DFT results

Formula; Symmetry; Case; Functional; Result; measured
MnCoAl2; I4/mmm; (112) surface; r²SCAN; E_ad of F using r²SCAN -1.242 eV; -
ordered Ga0.5Al0.5O; Ima2; -; r²SCAN; "crystal density 4.21 g/cm3; decomposition energy (negative if stable) 298 meV/atom; E_coh 5.24 eV per atom"; -
K4HfTe4; P4_2/nmc; -; r2SCAN+rVV10; "G 6 GPa; E 16 GPa"; -
U3Fe4Ge4; Immm; -; r²SCAN; "maximum atomic magnetic moment μ_max 2.69 Bohr magnetons; magnetization 0.14 T; spin polarization ratio at the Fermi energy (absolute value) 57 %"; -
Zr6FeBi2; P-62m; (0001) surface; r²SCAN; work function φ 3.29 eV; -
W2CuAl5; P4/mmm; (101) surface; r²SCAN; work function φ 4.59 eV; -
Mg3RhIn; Cmcm; (112) surface; r²SCAN; E_surf 1.09 J m⁻²; -
Mn6Fe7; P-1; -; r²SCAN; "maximum atomic magnetic moment μ_max 3.46 Bohr magnetons; magnetization 0.00 T; spin polarization ratio at the Fermi energy (absolute value) 0.00 %"; -
Ti7Nb8C16Bi; P-1; -; GGA-PBEsol; magnetic moment per atom 0.00 μB per atom; -
VCuAl2; P4/mmm; -; r2SCAN+rVV10; "crystal density 5.21 g/cm3; decomposition energy (negative if stable) 58 meV/atom; E_coh 4.38 eV per atom; electronic density of states at the Fermi level N(E_F) 0.35 per eV per atom"; -
Ba2ZnTeO6; Fm-3m; -; HSE; "calculated direct band gap 2.62 eV; calculated E_g (with SOC) 2.62 eV"; Ba2ZnTeO6 (12-layer polytype, R-3m): band gap 3.52 eV (powder, UV-visible absorption)
Sc5Ga3; C2/m; -; r²SCAN; formation enthalpy -0.60 eV per atom; Sc5Ga3 (P63/mcm): formation enthalpy -475 kJ/mol (give or take 0.021, by high-temperature direct synthesis calorimetry)
AgCdAlTe3; Cm; -; the study of doping limits (r2SCAN, against HSE06's band edges); "n-type doping limit below the CBM 0.44 eV; VBM-referenced Fermi energy at the hole-doping limit -0.02 eV"; -
NiPd3; I4/mmm; -; r²SCAN; magnetic moment per atom 0.48 μB per atom; -
KPrSiSe4; P2_1; -; r²SCAN; formation enthalpy -1.46 eV per atom; -
Nb8WMo7O32; Fmm2; -; r2SCAN+U; bulk modulus B 198 GPa; -